Relaxed structures from a DFT study of Ag on In's site in InSb (F-43m)

They can include metastable forms and reference structures, such as a clean host or a free molecule. Learned potentials proposed many of the starting structures, and made any amorphous part.

A periodic cell (AgIn26Sb27, charge -2), relaxed in r2SCAN+rVV10:
54
Lattice="9.7811 0 -9.7811 0 9.7811 -9.7811 9.7811 9.7811 0" pbc="T T T"
In 12.998 13.002 -19.507
In 16.338 16.338 -19.488
Sb 11.308 11.327 -18.037
Sb 17.988 18.017 -17.984
Sb 14.665 14.657 -17.949
In 12.992 9.857 -16.35
In 9.831 12.998 -16.347
In 16.285 13.045 -16.283
In 13.044 16.278 -16.302
In 19.49 16.339 -16.329
In 16.317 19.51 -16.321
Sb 11.408 8.154 -14.702
Sb 8.139 11.419 -14.691
Sb 14.675 11.374 -14.672
Sb 11.397 14.653 -14.685
Sb 17.944 14.659 -14.662
Sb 14.67 17.916 -14.672
In 9.781 9.787 -13.062
In 13.062 13.042 -13.062
In 13.038 6.547 -13.034
In 16.354 9.849 -12.99
In 19.509 13 -13
In 6.537 13.055 -13.025
In 9.867 16.333 -13.007
In 16.302 16.282 -13.041
In 13.028 19.51 -13.019
Sb 11.417 4.874 -11.421
Sb 8.15 8.152 -11.411
Sb 14.703 8.153 -11.406
Sb 4.873 11.423 -11.418
Sb 11.414 11.416 -11.415
Sb 8.159 14.711 -11.407
Sb 14.675 14.661 -11.401
Sb 11.361 18.016 -11.352
Sb 18.027 11.334 -11.312
In 9.78 6.497 -9.78
In 6.5 9.787 -9.779
In 13.061 9.785 -9.779
In 16.338 13.004 -9.836
In 9.783 13.064 -9.777
In 13.013 16.338 -9.846
Ag 9.779 19.529 -9.784
Sb 11.408 8.149 -8.151
Sb 4.861 8.155 -8.15
Sb 11.407 14.711 -8.151
Sb 8.139 4.873 -8.143
Sb 8.149 11.415 -8.145
Sb 14.686 11.422 -8.142
In 6.53 6.548 -6.521
In 9.781 9.783 -6.495
In 13.028 13.053 -6.529
Sb 4.891 4.9 -4.889
Sb 8.16 8.149 -4.853
Sb 11.42 11.418 -4.87

A periodic cell (AgIn26Sb27), relaxed in r2SCAN+rVV10:
54
Lattice="9.7811 0 -9.7811 0 9.7811 -9.7811 9.7811 9.7811 0" pbc="T T T"
In 12.991 13.013 -19.513
In 16.312 16.314 -19.539
Sb 11.287 11.287 -18.059
Sb 17.994 17.932 -17.997
Sb 14.647 14.66 -17.941
In 12.988 9.856 -16.362
In 9.841 13.018 -16.359
In 16.278 13.051 -16.297
In 19.536 16.317 -16.316
Sb 11.424 8.142 -14.7
Sb 8.171 11.409 -14.691
Sb 14.657 11.378 -14.691
Sb 11.407 14.664 -14.7
Sb 17.918 14.668 -14.671
Sb 14.666 17.955 -14.685
In 6.514 6.553 -13.053
In 9.798 9.778 -13.058
In 13.05 13.052 -13.072
In 13.048 6.548 -13.04
In 16.338 9.867 -13.017
In 19.501 13.04 -13.011
In 9.809 16.319 -13.039
Sb 11.421 4.868 -11.426
Sb 8.162 8.149 -11.411
Sb 14.701 8.153 -11.424
Sb 4.881 11.409 -11.402
Sb 11.419 11.412 -11.424
Sb 8.147 14.667 -11.421
Sb 14.678 14.667 -11.432
Sb 11.351 17.936 -11.36
Sb 18.026 11.316 -11.328
In 16.342 13.038 -9.85
In 9.787 6.505 -9.786
In 6.516 9.78 -9.776
In 13.059 9.785 -9.797
In 9.785 13.053 -9.786
In 13.03 16.319 -9.813
Ag 9.756 19.491 -9.812
Sb 8.146 4.869 -8.153
Sb 4.871 8.148 -8.151
Sb 11.406 8.156 -8.166
Sb 14.69 11.417 -8.176
Sb 8.145 11.415 -8.15
Sb 11.419 14.666 -8.15
In 6.566 0.014 -6.571
In 3.271 3.269 -6.521
In 6.528 6.548 -6.528
In 13.041 6.541 -6.528
In 9.776 9.787 -6.516
Sb 4.896 4.891 -4.893
Sb 8.145 8.154 -4.876
Sb 11.396 11.421 -4.883
In 6.524 3.262 -3.268
In 3.216 0.017 -3.226

A periodic cell (AgIn26Sb27, net moment 2 μB), relaxed in r2SCAN+rVV10:
54
Lattice="9.7811 0 -9.7811 0 9.7811 -9.7811 9.7811 9.7811 0" pbc="T T T"
In 13.005 13.002 -19.522
In 16.314 16.337 -19.535
Sb 11.324 11.291 -18.018
Sb 17.958 17.99 -17.966
Sb 14.663 14.657 -17.938
In 9.761 6.562 -16.31
In 13.017 9.848 -16.327
In 9.822 13 -16.339
In 16.3 13.048 -16.302
Sb 11.42 8.161 -14.68
Sb 8.151 11.42 -14.673
Sb 14.671 11.409 -14.672
Sb 11.405 14.657 -14.682
Sb 17.935 14.659 -14.665
Sb 14.67 17.912 -14.671
In 6.527 6.519 -13.033
In 13.039 6.535 -13.036
In 3.262 9.79 -13.032
In 9.78 9.784 -13.048
In 16.319 9.833 -13.025
In 13.04 13.047 -13.044
In 19.54 13.009 -13.006
In 9.816 16.334 -13.029
Sb 11.414 4.87 -11.408
Sb 8.156 8.148 -11.406
Sb 14.68 8.155 -11.415
Sb 4.893 11.42 -11.406
Sb 11.407 11.411 -11.411
Sb 8.158 14.699 -11.405
Sb 14.676 14.658 -11.408
Sb 11.378 17.991 -11.384
Sb 17.998 11.302 -11.345
In 9.782 6.507 -9.781
In 3.251 6.564 -9.793
In 6.518 9.784 -9.779
In 13.044 9.781 -9.784
In 16.334 13.009 -9.797
In 9.78 13.057 -9.781
Ag 9.772 19.509 -9.787
Sb 11.407 8.146 -8.154
Sb 14.666 11.413 -8.15
Sb 11.405 14.695 -8.156
Sb 8.156 4.869 -8.147
Sb 4.887 8.161 -8.138
Sb 8.153 11.411 -8.149
In 6.526 0.005 -6.52
In 3.257 3.286 -6.522
In 6.531 6.534 -6.52
In 13.039 6.514 -6.526
In 9.781 9.781 -6.513
Sb 4.893 4.897 -4.888
Sb 8.149 8.154 -4.876
Sb 11.413 11.416 -4.891
In 6.531 3.285 -3.25

A periodic cell (AgIn26Sb27, charge -1, net moment 1 μB), relaxed in r2SCAN+rVV10:
54
Lattice="9.7811 0 -9.7811 0 9.7811 -9.7811 9.7811 9.7811 0" pbc="T T T"
In 13 13.018 -19.503
In 16.329 16.334 -19.507
Sb 11.312 11.32 -18.03
Sb 17.998 17.978 -17.978
Sb 14.665 14.665 -17.936
In 6.552 9.775 -16.325
In 12.998 9.862 -16.34
In 9.834 13.016 -16.345
In 16.285 13.046 -16.282
In 13.043 16.301 -16.3
In 19.519 16.328 -16.309
Sb 11.415 8.158 -14.691
Sb 8.155 11.426 -14.681
Sb 14.679 11.378 -14.665
Sb 11.409 14.658 -14.682
Sb 17.934 14.663 -14.658
Sb 14.671 17.935 -14.67
In 9.786 9.787 -13.052
In 13.061 13.044 -13.057
In 6.52 6.524 -13.038
In 13.046 6.559 -13.029
In 3.24 9.778 -13.006
In 16.362 9.865 -12.984
In 19.516 13.025 -12.996
In 6.534 13.065 -13.026
In 9.846 16.329 -13.017
Sb 11.425 4.881 -11.416
Sb 8.155 8.153 -11.405
Sb 14.707 8.162 -11.406
Sb 4.883 11.427 -11.4
Sb 11.417 11.417 -11.412
Sb 8.161 14.699 -11.403
Sb 14.678 14.665 -11.406
Sb 18.042 11.334 -11.302
Sb 11.365 17.977 -11.346
In 9.782 6.503 -9.778
In 6.51 9.786 -9.771
In 13.057 9.785 -9.78
In 16.342 13.024 -9.828
In 9.788 13.061 -9.773
In 13.03 16.331 -9.814
Ag 9.784 19.517 -9.778
Sb 11.407 8.152 -8.152
Sb 14.686 11.422 -8.152
Sb 8.142 4.88 -8.138
Sb 4.871 8.16 -8.139
Sb 8.149 11.417 -8.142
Sb 11.416 14.693 -8.142
In 3.264 3.278 -6.515
In 6.534 6.558 -6.511
In 9.781 9.786 -6.5
Sb 4.896 4.907 -4.882
Sb 8.16 8.158 -4.851
Sb 11.411 11.423 -4.872

A periodic cell (AgIn63Sb64), relaxed in r2SCAN+rVV10:
128
Lattice="-13.0415 0 13.0415 0 13.0415 13.0415 -13.0415 13.0415 0" pbc="T T T"
In -9.782 6.522 3.259
Sb -4.884 4.882 4.888
Sb -8.146 8.143 4.893
Sb -11.396 11.408 4.859
Sb -14.646 14.672 4.861
In -6.522 0.012 6.521
In -13.044 6.524 6.526
In -6.516 6.519 6.523
In -16.3 9.796 6.511
In -9.782 9.792 6.51
In -13.028 13.03 6.493
In -16.286 16.292 6.504
Sb -11.401 8.147 8.149
Sb -14.661 11.414 8.148
Sb -8.143 11.406 8.147
Sb -11.41 14.665 8.138
Sb -14.673 17.926 8.143
Sb -8.153 4.882 8.155
Sb -4.889 8.148 8.152
Sb -17.929 14.674 8.154
In -9.788 6.515 9.791
In -19.574 9.798 9.784
In -13.04 9.775 9.78
In -6.503 9.799 9.787
In -16.299 13.039 9.782
In -9.773 13.044 9.774
In -19.579 16.292 9.796
In -13.036 16.302 9.774
In -16.3 19.562 9.783
Sb -11.413 4.859 11.411
Sb -14.667 8.141 11.415
Sb -8.146 8.152 11.402
Sb -17.934 11.414 11.42
Sb -11.407 11.411 11.407
Sb -4.855 11.415 11.4
Sb -21.223 14.67 11.436
Sb -14.671 14.675 11.412
Sb -8.137 14.667 11.409
Sb -17.939 17.926 11.41
Sb -11.413 17.934 11.413
Sb -14.679 21.198 11.404
In -19.558 6.525 13.039
In -13.041 6.496 13.041
In -6.532 6.517 13.041
In -16.302 9.776 13.042
In -9.779 9.777 13.04
In -13.042 13.041 13.041
In -6.492 13.035 13.03
In -16.309 16.302 13.047
In -9.774 16.302 13.035
In -13.041 19.585 13.042
Ag -13.059 26.036 13.028
In -19.589 13.031 13.053
In -22.875 16.274 13.107
In -16.285 22.839 13.071
Sb -24.56 14.566 14.57
Sb -4.858 14.675 14.645
Sb -14.6 24.462 14.599
Sb -14.671 4.859 14.67
Sb -17.935 8.15 14.68
Sb -11.416 8.144 14.667
Sb -21.226 11.412 14.683
Sb -14.675 11.411 14.676
Sb -8.149 11.417 14.661
Sb -17.945 14.666 14.673
Sb -11.412 14.675 14.671
Sb -21.205 17.928 14.67
Sb -14.67 17.935 14.67
Sb -8.143 17.927 14.673
Sb -17.946 21.184 14.668
Sb -11.405 21.2 14.679
In -16.243 26.08 16.243
In -16.292 6.516 16.293
In -9.778 6.529 16.305
In -19.576 9.795 16.298
In -13.043 9.777 16.304
In -6.515 9.796 16.297
In -16.309 13.044 16.309
In -9.783 13.041 16.3
In -22.871 13.117 16.256
In -26.016 16.278 16.253
In -19.578 16.303 16.305
In -13.048 16.303 16.309
In -6.502 16.293 16.287
In -16.307 19.569 16.302
In -13.073 22.841 16.286
Sb -14.681 8.151 17.936
Sb -17.938 11.407 17.937
Sb -11.422 11.417 17.934
Sb -21.2 14.657 17.926
Sb -14.675 14.668 17.945
Sb -8.153 14.676 17.929
Sb -24.454 17.931 17.923
Sb -17.939 17.93 17.929
Sb -11.41 17.928 17.939
Sb -21.191 21.208 17.934
Sb -14.673 21.185 17.939
Sb -17.916 24.47 17.912
In -22.82 16.304 19.548
In -13.042 6.52 19.552
In -16.297 9.798 19.576
In -9.787 9.796 19.568
In -13.053 13.036 19.589
In -19.569 13.053 19.556
In -16.313 16.308 19.569
In -9.795 16.294 19.579
In -19.566 19.57 19.56
Sb -14.685 11.415 21.225
Sb -17.939 14.662 21.186
Sb -11.438 14.677 21.222
Sb -21.198 17.932 21.188
Sb -14.676 17.937 21.193
Sb -24.458 21.185 21.18
Sb -17.941 21.211 21.186
Sb -21.214 24.471 21.209
In -19.557 16.309 22.812
In -22.824 19.571 22.82
In -16.311 19.575 22.814
In -26.055 22.841 22.838
In -9.843 13.04 22.879
In -16.268 13.124 22.855
In -13.114 16.289 22.864
Sb -17.93 17.935 24.449
Sb -14.582 14.578 24.538
Sb -21.189 21.189 24.455
Sb -24.531 24.466 24.522
In -16.258 16.287 26.012
In -22.846 22.845 26.054

A periodic cell (AgIn63Sb64, charge -1, net moment 1 μB), relaxed in r2SCAN+rVV10:
128
Lattice="-13.0415 0 13.0415 0 13.0415 13.0415 -13.0415 13.0415 0" pbc="T T T"
In -6.505 3.257 3.245
In -9.79 6.538 3.253
Sb -4.891 4.896 4.891
Sb -8.153 8.161 4.89
Sb -11.407 11.418 4.853
Sb -14.661 14.678 4.86
In -6.52 0.01 6.521
In -9.795 3.258 6.536
In -3.246 3.26 6.507
In -13.047 6.522 6.529
In -6.519 6.535 6.522
In -16.303 9.785 6.515
In -9.792 9.806 6.505
In -13.038 13.038 6.488
Sb -11.402 8.156 8.145
Sb -14.667 11.417 8.144
Sb -8.144 11.411 8.147
Sb -11.414 14.669 8.136
Sb -14.674 17.94 8.149
Sb -8.151 4.896 8.152
Sb -4.885 8.159 8.155
Sb -17.932 14.685 8.153
In -6.534 3.261 9.797
In -9.79 6.52 9.791
In -19.569 9.787 9.783
In -13.044 9.777 9.778
In -6.501 9.806 9.792
In -16.303 13.041 9.78
In -9.775 13.047 9.773
In -13.035 16.308 9.774
In -16.287 19.582 9.793
Sb -11.408 4.862 11.408
Sb -14.668 8.142 11.416
Sb -8.142 8.156 11.402
Sb -17.938 11.417 11.418
Sb -11.407 11.411 11.407
Sb -4.851 11.419 11.409
Sb -21.221 14.678 11.423
Sb -14.672 14.68 11.411
Sb -8.137 14.669 11.412
Sb -17.931 17.941 11.409
Sb -11.414 17.943 11.415
Sb -14.668 21.223 11.411
In -19.555 6.523 13.037
In -13.042 6.487 13.04
In -6.527 6.522 13.046
In -16.305 9.776 13.04
In -9.779 9.775 13.043
In -19.594 13.038 13.047
In -13.041 13.042 13.042
In -6.489 13.037 13.035
In -16.308 16.308 13.049
In -9.774 16.307 13.035
In -13.04 19.595 13.042
Ag -13.041 26.045 13.039
In -22.869 16.272 13.103
In -16.276 22.851 13.087
Sb -24.55 14.584 14.576
Sb -14.602 24.492 14.604
Sb -14.676 4.863 14.673
Sb -11.416 8.139 14.667
Sb -17.939 8.155 14.682
Sb -21.229 11.419 14.678
Sb -14.675 11.411 14.676
Sb -8.145 11.416 14.664
Sb -17.945 14.669 14.671
Sb -11.409 14.679 14.674
Sb -4.86 14.676 14.659
Sb -21.198 17.93 14.665
Sb -14.667 17.943 14.67
Sb -8.148 17.939 14.675
Sb -17.936 21.189 14.668
Sb -11.41 21.22 14.675
In -16.291 6.519 16.294
In -19.577 9.806 16.294
In -13.039 9.775 16.305
In -6.514 9.786 16.3
In -16.308 13.047 16.31
In -9.779 13.039 16.304
In -22.869 13.119 16.257
In -26.023 16.272 16.254
In -19.576 16.304 16.307
In -13.047 16.307 16.31
In -22.82 19.559 16.304
In -16.307 19.568 16.307
In -13.089 22.849 16.28
In -16.257 26.06 16.257
Sb -14.68 8.155 17.94
Sb -17.934 11.411 17.941
Sb -11.418 11.416 17.939
Sb -21.194 14.658 17.93
Sb -14.669 14.669 17.947
Sb -8.151 14.684 17.932
Sb -24.46 17.929 17.924
Sb -17.932 17.926 17.932
Sb -11.408 17.939 17.936
Sb -21.19 21.199 17.93
Sb -14.668 21.188 17.939
Sb -17.924 24.464 17.923
In -22.819 16.304 19.547
In -13.036 6.52 19.554
In -16.288 9.805 19.582
In -13.046 13.037 19.595
In -19.56 13.056 19.564
In -16.306 16.304 19.577
In -19.562 19.562 19.561
In -22.822 22.825 19.567
Sb -14.672 11.418 21.233
Sb -17.925 14.656 21.197
Sb -11.422 14.677 21.223
Sb -21.192 17.925 21.19
Sb -14.665 17.931 21.199
Sb -24.454 21.184 21.186
Sb -17.935 21.2 21.192
Sb -21.2 24.465 21.2
In -19.547 16.303 22.816
In -22.814 19.567 22.819
In -16.305 19.561 22.819
In -26.03 22.848 22.844
In -16.251 13.118 22.871
In -13.102 16.274 22.867
In -22.865 26.061 22.867
Sb -14.572 14.587 24.55
Sb -17.926 17.931 24.458
Sb -21.187 21.191 24.459
Sb -24.519 24.492 24.519
In -16.258 16.273 26.02
In -22.847 22.851 26.041

A periodic cell (AgIn63Sb64, charge -2), relaxed in r2SCAN+rVV10:
128
Lattice="-13.0415 0 13.0415 0 13.0415 13.0415 -13.0415 13.0415 0" pbc="T T T"
Sb -4.891 4.895 4.891
Sb -8.154 8.16 4.887
Sb -11.419 11.416 4.854
Sb -14.676 14.672 4.859
In -6.521 -0.002 6.522
In -6.521 6.532 6.522
In -9.799 9.803 6.503
In -13.048 13.042 6.491
In -16.289 16.295 6.51
Sb -11.409 8.154 8.148
Sb -14.672 11.412 8.143
Sb -17.932 14.677 8.15
Sb -11.418 14.667 8.143
Sb -8.152 4.895 8.152
Sb -4.885 8.158 8.157
Sb -8.15 11.409 8.15
Sb -14.674 17.936 8.153
In -9.794 6.514 9.794
In -13.048 9.778 9.778
In -6.503 9.801 9.799
In -16.306 13.037 9.777
In -9.78 13.046 9.778
In -19.572 16.296 9.793
In -13.037 16.305 9.779
In -16.282 19.585 9.801
Sb -11.41 4.862 11.409
Sb -14.669 8.142 11.415
Sb -8.148 8.153 11.409
Sb -17.939 11.412 11.412
Sb -11.411 11.409 11.41
Sb -4.854 11.415 11.419
Sb -21.219 14.674 11.408
Sb -14.673 14.672 11.409
Sb -8.146 14.667 11.417
Sb -17.928 17.936 11.408
Sb -11.414 17.938 11.415
Sb -14.664 21.232 11.418
In -13.043 6.488 13.042
In -16.305 9.777 13.037
In -9.779 9.777 13.047
In -19.591 13.041 13.038
In -13.042 13.041 13.042
In -6.492 13.041 13.046
In -16.304 16.305 13.046
In -9.778 16.305 13.039
In -19.565 19.558 13.047
In -13.04 19.592 13.044
Ag -13.042 26.052 13.041
In -22.862 16.261 13.101
In -16.268 22.855 13.114
Sb -24.538 14.589 14.582
Sb -14.606 24.526 14.607
Sb -14.674 4.862 14.674
Sb -11.415 8.141 14.668
Sb -17.935 8.153 14.675
Sb -21.226 11.415 14.667
Sb -14.672 11.408 14.673
Sb -8.144 11.411 14.672
Sb -17.937 14.666 14.667
Sb -11.409 14.672 14.674
Sb -4.863 14.673 14.676
Sb -21.194 17.926 14.664
Sb -14.667 17.938 14.669
Sb -8.154 17.937 14.676
Sb -17.935 21.184 14.67
Sb -11.416 21.232 14.669
In -16.291 6.514 16.291
In -19.577 9.802 16.287
In -13.036 9.777 16.305
In -16.303 13.046 16.306
In -9.777 13.037 16.307
In -22.868 13.109 16.257
In -26.024 16.259 16.259
In -19.57 16.299 16.303
In -13.045 16.305 16.306
In -6.511 16.295 16.291
In -22.823 19.548 16.302
In -16.306 19.562 16.309
In -9.798 19.585 16.286
In -19.559 22.813 16.306
In -13.114 22.856 16.27
In -16.277 26.019 16.275
Sb -14.673 8.152 17.936
Sb -17.929 11.409 17.934
Sb -11.411 11.411 17.939
Sb -21.194 14.661 17.929
Sb -14.664 14.666 17.94
Sb -8.151 14.677 17.933
Sb -24.462 17.925 17.928
Sb -17.931 17.922 17.933
Sb -11.407 17.936 17.93
Sb -21.195 21.183 17.93
Sb -14.67 21.185 17.937
Sb -17.939 24.453 17.937
In -16.283 9.8 19.582
In -19.561 13.049 19.563
In -13.036 13.04 19.594
In -22.822 16.3 19.552
In -16.302 16.3 19.572
In -9.794 16.294 19.575
In -26.076 19.557 19.559
In -19.562 19.555 19.562
In -13.047 19.559 19.566
In -22.816 22.815 19.566
In -16.308 22.815 19.559
Sb -14.663 11.413 21.231
Sb -17.928 14.661 21.196
Sb -11.407 14.672 21.224
Sb -21.192 17.922 21.192
Sb -14.663 17.926 21.196
Sb -24.452 21.184 21.188
Sb -17.93 21.184 21.195
Sb -21.186 24.453 21.188
In -19.554 16.299 22.822
In -16.302 19.549 22.823
In -22.815 19.562 22.818
In -19.566 22.814 22.819
In -16.256 13.106 22.869
In -13.102 16.26 22.865
In -26.007 22.855 22.857
In -22.847 26.021 22.851
Sb -14.585 14.589 24.541
Sb -17.93 17.926 24.461
Sb -21.189 21.186 24.457
Sb -24.516 24.528 24.521
In -16.263 16.26 26.024
In -22.854 22.857 26.016
In -19.559 19.559 26.078

A periodic cell (AgIn26Sb27, charge -1, net moment 1 μB), relaxed in HSE06:
54
Lattice="9.7811 0 -9.7811 0 9.7811 -9.7811 9.7811 9.7811 0" pbc="T T T"
In 13.001 13.021 -19.503
In 16.323 16.327 -19.515
Sb 11.32 11.33 -18.021
Sb 17.989 17.959 -17.971
Sb 14.666 14.666 -17.933
In 6.553 9.784 -16.325
In 13 9.862 -16.339
In 9.837 13.02 -16.343
In 16.288 13.045 -16.284
In 19.528 16.323 -16.304
Sb 11.42 8.16 -14.689
Sb 8.159 11.427 -14.679
Sb 14.676 11.384 -14.667
Sb 11.411 14.662 -14.68
Sb 17.933 14.666 -14.66
Sb 14.672 17.937 -14.67
In 9.787 9.785 -13.051
In 13.059 13.044 -13.054
In 6.523 6.525 -13.036
In 13.045 6.554 -13.027
In 3.237 9.786 -13.006
In 16.356 9.864 -12.989
In 19.514 13.028 -12.996
In 9.835 16.323 -13.023
Sb 11.423 4.882 -11.414
Sb 8.156 8.156 -11.403
Sb 14.704 8.164 -11.408
Sb 4.883 11.427 -11.398
Sb 11.416 11.416 -11.411
Sb 8.159 14.693 -11.405
Sb 14.679 14.667 -11.407
Sb 11.371 17.958 -11.354
Sb 18.03 11.343 -11.314
In 9.783 6.504 -9.777
In 6.511 9.785 -9.77
In 13.058 9.784 -9.78
In 16.344 13.026 -9.829
In 9.787 13.058 -9.774
In 13.035 16.325 -9.807
Ag 9.782 19.52 -9.779
Sb 11.407 8.156 -8.152
Sb 14.687 11.425 -8.154
Sb 8.145 4.881 -8.139
Sb 4.872 8.161 -8.137
Sb 8.152 11.416 -8.143
Sb 11.418 14.688 -8.14
In 3.267 3.275 -6.512
In 13.042 6.521 -6.52
In 6.534 6.553 -6.514
In 9.782 9.785 -6.5
Sb 4.896 4.91 -4.882
Sb 8.156 8.161 -4.855
Sb 11.408 11.427 -4.872
In 6.53 3.279 -3.249

A periodic cell (AgIn26Sb27, charge -2), relaxed in HSE06:
54
Lattice="9.7811 0 -9.7811 0 9.7811 -9.7811 9.7811 9.7811 0" pbc="T T T"
In 13 13.002 -19.508
In 16.334 16.335 -19.488
Sb 11.315 11.335 -18.029
Sb 17.979 18.007 -17.976
Sb 14.663 14.657 -17.948
In 12.992 9.855 -16.351
In 9.832 12.999 -16.346
In 16.286 13.044 -16.285
In 13.043 16.28 -16.301
In 19.491 16.336 -16.327
In 16.317 19.51 -16.319
Sb 11.409 8.154 -14.701
Sb 8.139 11.42 -14.69
Sb 14.672 11.377 -14.673
Sb 11.396 14.653 -14.685
Sb 17.944 14.659 -14.663
Sb 14.67 17.919 -14.673
In 9.78 9.785 -13.062
In 13.058 13.042 -13.059
In 13.037 6.548 -13.033
In 16.351 9.852 -12.991
In 19.51 13.003 -13
In 6.535 13.056 -13.028
In 9.864 16.332 -13.009
In 16.301 16.284 -13.041
In 13.028 19.509 -13.021
Sb 11.418 4.875 -11.42
Sb 8.151 8.152 -11.41
Sb 14.702 8.153 -11.406
Sb 4.874 11.423 -11.42
Sb 11.412 11.413 -11.413
Sb 8.157 14.71 -11.407
Sb 14.677 14.66 -11.4
Sb 11.369 18.006 -11.361
Sb 18.02 11.345 -11.319
In 9.78 6.498 -9.78
In 6.501 9.786 -9.78
In 13.061 9.784 -9.779
In 16.338 13.005 -9.833
In 9.784 13.064 -9.778
In 13.016 16.335 -9.847
Ag 9.778 19.525 -9.784
Sb 11.41 8.149 -8.151
Sb 4.863 8.154 -8.15
Sb 11.409 14.71 -8.15
Sb 8.14 4.875 -8.144
Sb 8.152 11.413 -8.148
Sb 14.686 11.421 -8.141
In 6.53 6.548 -6.522
In 9.783 9.782 -6.496
In 13.031 13.055 -6.527
Sb 4.891 4.906 -4.888
Sb 8.158 8.151 -4.855
Sb 11.421 11.419 -4.87

A periodic cell (AgIn26Sb27, net moment 2 μB), relaxed in HSE06:
54
Lattice="9.7811 0 -9.7811 0 9.7811 -9.7811 9.7811 9.7811 0" pbc="T T T"
In 13.008 13.002 -19.525
Sb 11.342 11.3 -18
Sb 17.94 17.978 -17.953
Sb 14.664 14.658 -17.937
In 9.771 6.56 -16.306
In 13.023 9.84 -16.321
In 9.822 13.001 -16.336
In 16.302 13.046 -16.304
Sb 11.423 8.162 -14.675
Sb 8.153 11.423 -14.668
Sb 14.67 11.414 -14.672
Sb 11.406 14.659 -14.68
Sb 17.934 14.659 -14.665
Sb 14.671 17.908 -14.671
In 6.53 6.517 -13.03
In 13.037 6.529 -13.037
In 9.78 9.783 -13.046
In 16.309 9.823 -13.034
In 13.037 13.045 -13.042
In 19.55 13.011 -13.009
Sb 11.417 4.871 -11.405
Sb 8.158 8.149 -11.404
Sb 14.674 8.156 -11.418
Sb 17.979 11.31 -11.365
Sb 4.896 11.422 -11.405
Sb 11.406 11.412 -11.409
Sb 8.156 14.696 -11.407
Sb 14.676 14.658 -11.408
Sb 11.39 17.979 -11.401
In 9.782 6.505 -9.78
In 3.255 6.561 -9.783
In 16.307 6.551 -9.764
In 6.52 9.783 -9.778
In 13.042 9.78 -9.784
In 16.332 13.011 -9.786
In 9.78 13.056 -9.781
Ag 9.774 19.518 -9.786
Sb 11.406 8.147 -8.155
Sb 8.155 11.412 -8.152
Sb 11.405 14.694 -8.154
Sb 8.158 4.871 -8.144
Sb 4.891 8.162 -8.136
Sb 14.661 11.415 -8.149
In 6.52 0.019 -6.513
In 3.259 3.289 -6.521
In 6.529 6.529 -6.522
In 13.035 6.513 -6.527
In 9.781 9.78 -6.516
Sb 4.893 4.901 -4.888
Sb 8.146 8.155 -4.884
Sb 11.413 11.417 -4.897
In 3.269 0.021 -3.259
In 6.528 3.285 -3.253
In 9.805 6.549 -3.256

A periodic cell (AgIn26Sb27), relaxed in HSE06:
54
Lattice="9.7811 0 -9.7811 0 9.7811 -9.7811 9.7811 9.7811 0" pbc="T T T"
In 12.997 13.013 -19.501
In 16.31 16.334 -19.533
Sb 11.315 11.301 -18.024
Sb 17.983 17.935 -17.976
Sb 14.665 14.659 -17.94
In 9.754 6.556 -16.304
In 13.006 9.864 -16.336
In 9.845 13.013 -16.344
In 16.293 13.055 -16.287
Sb 11.425 8.157 -14.689
Sb 8.162 11.42 -14.681
Sb 14.668 11.393 -14.675
Sb 11.405 14.658 -14.678
Sb 17.941 14.664 -14.665
Sb 14.673 17.921 -14.669
In 6.527 6.511 -13.032
In 13.031 6.537 -13.03
In 9.787 9.78 -13.049
In 16.332 9.862 -13.011
In 19.502 13.021 -13
In 13.056 13.054 -13.049
In 9.814 16.332 -13.036
Sb 11.413 4.852 -11.414
Sb 8.156 8.143 -11.406
Sb 14.69 8.157 -11.424
Sb 4.883 11.42 -11.398
Sb 11.412 11.418 -11.414
Sb 8.154 14.698 -11.408
Sb 14.676 14.663 -11.399
Sb 11.364 17.936 -11.363
Sb 18.016 11.311 -11.333
In 9.781 6.493 -9.781
In 3.253 6.559 -9.801
In 6.516 9.781 -9.773
In 13.05 9.781 -9.788
In 16.344 13.018 -9.835
In 9.783 13.064 -9.779
Ag 9.773 19.521 -9.787
Sb 11.405 8.144 -8.156
Sb 14.681 11.419 -8.162
Sb 11.41 14.698 -8.15
Sb 8.149 4.852 -8.148
Sb 4.875 8.157 -8.135
Sb 8.149 11.418 -8.146
In 6.549 0.017 -6.547
In 3.255 3.286 -6.525
In 6.535 6.536 -6.528
In 13.038 6.514 -6.526
In 9.776 9.781 -6.509
Sb 4.891 4.899 -4.889
Sb 8.139 8.157 -4.869
Sb 11.401 11.421 -4.879
In 6.53 3.285 -3.251
In 3.234 0.019 -3.23

A periodic cell (AgIn26Sb27), relaxed in DD-RSH-CAM:
54
Lattice="9.7811 0 -9.7811 0 9.7811 -9.7811 9.7811 9.7811 0" pbc="T T T"
In 12.99 13.016 -19.509
In 16.309 16.312 -19.544
Sb 11.296 11.296 -18.051
Sb 17.981 17.919 -17.983
Sb 14.651 14.661 -17.941
In 12.99 9.861 -16.361
In 9.845 13.021 -16.36
In 16.279 13.049 -16.298
In 19.54 16.313 -16.311
Sb 11.426 8.146 -14.701
Sb 8.173 11.415 -14.694
Sb 14.66 11.381 -14.69
Sb 11.409 14.663 -14.698
Sb 17.916 14.668 -14.672
Sb 14.667 17.952 -14.684
In 9.796 9.779 -13.061
In 13.051 13.05 -13.071
In 13.046 6.544 -13.041
In 6.517 6.551 -13.05
In 16.339 9.87 -13.016
In 19.498 13.041 -13.01
In 9.806 16.315 -13.044
Sb 11.419 4.867 -11.425
Sb 8.162 8.153 -11.41
Sb 14.701 8.155 -11.428
Sb 4.877 11.413 -11.399
Sb 11.418 11.412 -11.425
Sb 8.147 14.667 -11.424
Sb 14.678 14.668 -11.433
Sb 11.364 17.922 -11.374
Sb 18.022 11.323 -11.335
In 16.343 13.039 -9.853
In 9.785 6.502 -9.787
In 6.512 9.779 -9.776
In 13.059 9.784 -9.798
In 9.784 13.052 -9.787
In 13.034 16.317 -9.809
Ag 9.758 19.489 -9.81
Sb 8.145 4.868 -8.152
Sb 11.403 8.158 -8.168
Sb 8.146 11.414 -8.152
Sb 14.692 11.419 -8.178
Sb 4.869 8.15 -8.147
Sb 11.421 14.664 -8.149
In 6.565 0.02 -6.569
In 3.271 3.265 -6.52
In 6.529 6.546 -6.529
In 13.039 6.541 -6.531
In 9.774 9.785 -6.514
Sb 4.898 4.891 -4.894
Sb 8.141 8.155 -4.873
Sb 11.392 11.422 -4.881
In 6.522 3.26 -3.269
In 3.219 0.022 -3.227
